Computed values

Within PBEsol, La3AgSiS7 [P63] (-2.25% uniaxial strain along [0001]) is found to have a computed band gap of 1.78 eV.
C6HfNb3Ta2 [Cm, monoclinic] ((100) in-plane biaxial strain of +1.5%) was studied in PBEsol, where its near-Fermi-level density of states (DOS, window half-width ≈ 0.4 eV) equals 0.324 states/eV per atom, its energy relative to the unstrained structure equals 9.114 meV/atom and its average in-plane stress (σxx + σyy)/2 (tensile > 0) equals 8.723 GPa.
Within PBEsol, Ga2In2PSb3 [P3m1, trigonal] is found to have a formation enthalpy of -0.10 eV/atom.
Within SevenNet-l3i5 (machine-learned potential), Cd3InAlO6 [R3m] is found to have a shear modulus (VRH average) of 27.38 GPa, a Young's modulus E in the Hill approximation of 76.62 GPa, a C11 of 154.3 GPa, a C12 of 99.59 GPa, a C13 of 104.4 GPa and a C33 of 240.0 GPa.
AlBr2Cl2Cu [Cm, monoclinic] was studied in LDA, where its computed minimum direct energy gap equals 1.454 eV. Measurements on AlBr2Cl2Cu (alloy, P-42c) find an optical gap of 4.39 eV (diffuse reflectance onset).
Within PBE, LaMnC2 [P41] is found to have a formation enthalpy of -0.17 eV/atom.
Within PBEsol, B2 RuAl [Pm-3m] is found to have an intraband plasma frequency ωp (isotropic average) of 7.839 eV, an orientationally averaged ρλ figure of merit of 5.593 10⁻¹⁶ Ω m², a polycrystalline Poisson's ratio ν (Hill average) of 0.276, a polycrystalline P-wave velocity of 6.830 km s⁻¹, a transverse elastic wave velocity in the polycrystal of 3.801 km s⁻¹ and a Debye temperature ΘD from the average sound velocity of 533.5 K. When it is measured, the Poisson's ratio is 0.28 (polycrystal, experimental column of Table 8).
Within PBEsol, Hg6S4SeTe [P3m1, trigonal] is found to have a C44 of 11.44 GPa.
SiC [P3m1] (at 2 GPa) was studied in rev-vdW-DF2, where its unit cell dimension a equals 2.783 Å, its lattice parameter c equals 9.691 Å, its calculated density equals 3.074 g/cc, its mean nearest-neighbour distance equals 1.788 Å, its shortest center-to-vertex distance in the Si coordination polyhedron equals 1.762 Å and its longest Si–X distance (X = first-shell neighbor) equals 1.975 Å. Experimentally, SiC (phase not stated) at ambient pressure has a density of 3.2 g/cm³ (fibre).
Within PBEsol, calcite-type SrCO3 [R-3c] is found to have an average high-frequency dielectric constant of 2.671, a n∞ (orientational average) of 1.634 and an optical birefringence (extraordinary minus ordinary) of -0.175. In experiments on SrCO3 (aragonite type, Pnma), the refractive index is 1.62 (average over the principal directions). In experiments on SrCO3 (strontianite, Pnma), the size of the birefringence is 0.15 (single crystal, at 589 nm).
Within HSE06, LaO3Y [P3m1, trigonal] is found to have a computed band gap of 5.54 eV.
Within PW91, In2Pt [Fm-3m, cubic] is found to have a volume per atom of 22.7 Å^3/atom. Measurements on it find a volume of 21.37 Å³/atom (diffraction).
Within LDA, a sheet of SnBr2 is found to have a wavenumber of the lowest-lying optical phonon at the Brillouin zone centre (negative if imaginary) of 78.55 cm-1.
Within revPBE, CsTlCl3 [Pm-3m] is found to have a near-Fermi-level density of states (DOS, window half-width ≈ 0.2 eV) of 0.214 states/eV per atom.
L12 AuCu3 was studied in PW91, where its near-Fermi-level density of states (DOS, window half-width ≈ 0.2 eV) equals 0.303 states/eV per atom and its average vF equals 8.957 10⁵ m/s.
CoCuSn2 [P-6m2] (-1% uniaxial strain along [11-20]) was studied in LDA, where its volume per atom equals 16.8 Å^3/atom.
rocksalt CTa [Fm-3m, cubic] was studied in PW91, where its near-Fermi-level density of states (DOS, window half-width ≈ 0.2 eV) equals 0.314 states/eV per atom and its average vF equals 9.581 10⁵ m/s.
AgNiSi4 [P4/mmm, tetragonal] ((001) in-plane biaxial strain of -1%) was studied in PBEsol, where its near-Fermi-level density of states (DOS, window half-width ≈ 0.2 eV) equals 0.374 states/eV per atom, its energy relative to the unstrained structure equals 1.336 meV/atom and its average in-plane stress (σxx + σyy)/2 (tensile > 0) equals -1.145 GPa.
Within PET-MAD-S 1.6 (machine-learned potential), PtNi3Si4 [Pm] (+0.5% biaxial strain in the (001) plane) is found to have a volume per atom of 12.8 Å^3/atom.
Within r2SCAN, fresnoite-type O8Si2Sr2Ti (remark: doubtful: it includes the strain energy of another functional's geometry) is found to have a formation enthalpy of -3.28 eV/atom.
A 2D slab of Se2W was studied in PBE, where its VBM depth below vacuum equals 5.08 eV.
MgO6PbZr2 [R3m, rhombohedral] was studied in SevenNet-0 (machine-learned potential) (remark: without LO-TO splitting), where its highest phonon wavenumber at q = 0 (without LO–TO splitting) equals 784 cm-1.
HfZr3C4 [C2/m] was studied in r2SCAN, where its formation enthalpy equals -1.10 eV/atom.
MgN2Sn [P3m1, trigonal] (at 4 gigapascals) was studied in r2SCAN, where its computed band gap equals 0.16 eV. In the lab, MgN2Sn (alloy, Fm-3m) at ambient pressure shows a band gap of 2.3 eV.